According to r2SCAN+rVV10, LiIn4Al3As6Te2 (P-4m2, no. 115) has a shear modulus of 25 GPa and a Young's modulus of 65 GPa. According to HSE06, Sr4ScIrSb2O12 (R-3, no. 148) has a calculated band gap with spin-orbit coupling of 2.46 eV. According to r2SCAN+rVV10, Rb3CuO2 (P41212, no. 92) has a density of 4.28 g/cm³, an energy above competing phases of -72 meV/atom and a cohesive energy of 3.22 eV/atom. At the the study of adsorption in HSE06 (starting from r2SCAN's structures) level, Ta3Ru12Ga10Ge(001) (Amm2, no. 38) (remark: on one of two sides that nearly tie) shows an adsorption energy of H by HSE06 of -0.29 eV and an adsorption energy of H less that of CO by HSE06 of 0.11 eV. According to r2SCAN, Ba2HgSe2 (Cmcm) has a net magnetic moment of 0.00 μB per atom. According to r2SCAN, Ca4Mg3Ag2Cd3As8 (P3m1, no. 156) has a formation energy of -0.80 eV per atom. According to r2SCAN, RbRa27In24OSe19 (Cm, no. 8) has a net magnetic moment of 0.00 μB per atom. At the HSE06 level, andalusite (Al2SiO5) shows a calculated least direct gap of 6.83 eV. When it is measured, the band gap is 9.2 eV (andalusite, 300 K, normal-incidence specular reflectance). At the r2SCAN level, Cu9Mg2InSn4Te16 (P-4, no. 81) shows a volume of 29.6 Å³ per atom. At the r2SCAN+rVV10 level, RbAuSe(010) (Cmcm, no. 63) shows a surface energy of 0.34 J/m². According to DD-r2SCANH with spin-orbit coupling, Mg9PdSi10P20 (I-4) has a calculated band gap of 1.21 eV. At the r2SCAN level, ScPd5Si (P4/mmm, no. 123) shows a shear modulus of 70 GPa and a Young's modulus of 184 GPa. At the r2SCAN level, ZnBe2S3 (Cc, no. 9) shows a formation energy of -1.13 eV per atom. According to r2SCAN, MnTiN2 (Pna21) has a net magnetic moment of 0.00 μB per atom. According to r2SCAN+rVV10, sudburyite (palladium antimonide) has a volume of 20.4 Å³ per atom. Experimentally, it has a volume of 20.10 Å³/atom (diffraction). At the r2SCANh level, NaScSe2 (R-3m) shows a formation energy of -1.89 eV per atom. At the r2SCAN+rVV10 level, PSeBr (P21/c, no. 14) shows a net magnetic moment of 0.00 μB per atom. At the r2SCAN level, Ta2WSi (P42/nbc, no. 133) shows a shear modulus of 124 GPa and a Young's modulus of 318 GPa. At the r2SCAN0 level, Cs15AgCa16I16Br32 (Cm, no. 8) shows a density of 3.87 g/cm³ and an energy above competing phases of 18 meV/atom. At the r2SCAN level, IrTe2 (Pa-3) shows a volume of 22.9 Å³ per atom. As measured, IrTe2 (C2) has a volume of 23.77 Å³/atom (100 K, diffraction). At the r2SCAN level, SrBiZnVO6(210) (Pnma, no. 62) shows a surface energy of 0.76 J/m². At the vdW-DF-cx level, InSbSe3 (P321, no. 150) shows a calculated band gap of 0.30 eV. In experiments on InSbSe3 (α, orthorhombic), the band gap is 1.1 eV. According to r2SCAN, Co2GeSi(100) (P21, no. 4) (spin-unpolarized) has a work function of 4.57 eV. At the r2SCAN level, NaBa4Lu3H6O6 (P21/c, no. 14) shows a density of 6.26 g/cm³, an energy above competing phases of 18 meV/atom and a cohesive energy of 4.80 eV/atom. According to r2SCAN+U, Ca2FeScO6 (P21/c, no. 14) has a largest atomic moment of 2.69 μB, a magnetisation of 0.00 T and a lead of parallel spins over the best other order of -7.4 meV per magnetic atom. According to r2SCAN, La2Pd6Ge (Fm-3m) has a volume of 19.3 Å³ per atom. According to r2SCAN, the (001) surface of TiRu4Ga5 (P4/nmm) has a surface energy of 1.06 J/m². At the PBE0 level, Na2DyReO6 (P21/c, no. 14) shows a density of 6.47 g/cm³ and an energy above competing phases of 62 meV/atom. According to r2SCAN+rVV10, NiIrGe2(101) (P21, no. 4) (spin-unpolarized) has a work function of 4.53 eV. At the r2SCAN level, Ag2Si3O7 (Cmc21) shows a volume of 14.3 Å³ per atom. At the HSE06 level, LiAlSiC2 (P21/c, no. 14) shows a calculated band gap of 2.51 eV. According to r2SCAN, orthorhombic zinc silicon nitride has a volume of 10.3 Å³ per atom.